Simulation summary

1. orthorhombic SnVO₄ (space group Pnc2): DFT (r2SCAN) mean atomic volume 10.9 Å^3/atom
2. TaW5Mo2 (space group Pm), +2% biaxial strain in the (010) plane: MACE-MPA-0 (machine-learned potential) mean atomic volume 16.5 Å^3/atom
3. delta-TiN: DFT (LDA) mean atomic volume 9.1 Å^3/atom [experiment: volume 9.49 Å³/atom (diffraction)]
4. rhombohedral GaScN₂ (space group R3̄m), +1.5% uniaxial strain along [11-20]: DFT-PBEsol mean atomic volume 10.4 Å^3/atom
5. β-Cu₂As₂O₇: CHGNet 0.3.0 (machine-learned potential) (remark: not the ground state) mean atomic volume 13.3 Å^3/atom [experiment: Cu2As2O7 (C2/c): volume 12.40 Å³/atom (293 K, diffraction)]
6. orthorhombic NiCo₂Fe₃ (space group Cmmm), -0.5% uniaxial strain along [010]: MACE-MPA-0 (machine-learned potential) (remark: doubtful: it relaxed to a cell whose proportions differ from the given one's by over 8%) mean atomic volume 11.7 Å^3/atom
7. monoclinic Bi₂Sn₂Ni₃ (space group Cm): DFT (r2SCAN) mean atomic volume 19.3 Å^3/atom
8. LuAuSn (space group F-43m), at 1 GPa: DFT-PBE mean atomic volume 24.3 Å^3/atom [experiment: LuAuSn (F-43m) at ambient pressure: volume 23.58 Å³/atom (diffraction)]
9. HfSnO4 (space group P-421m): SevenNet-0 (machine-learned potential) mean atomic volume 12.7 Å^3/atom
10. W2TiIrO8 (space group Cmm2): DFT (r2SCAN) mean atomic volume 11.0 Å^3/atom
11. monoclinic W₇Ta (space group P2/m): GFN1-xTB (tight binding) mean atomic volume 16.7 Å^3/atom
12. Ru5Cu2Al3 (space group P2/m), at 20 GPa: DFT-PBEsol mean atomic volume 12.0 Å^3/atom
13. trigonal In₃NPAs (space group P3m1): DFT-PBEsol mean atomic volume 22.7 Å^3/atom
14. RuPdNi2Ge4 (space group Pm): DFT-PBE mean atomic volume 15.0 Å^3/atom
15. tetragonal Ni₃Pd₃FeMn (space group P4̄m2), -2% biaxial strain in the (001) plane: DFT-PBEsol mean atomic volume 12.3 Å^3/atom
16. cubic PtKCsF₆ (space group F4̄3m), +3% uniaxial strain along [111]: DFT-PBE mean atomic volume 20.7 Å^3/atom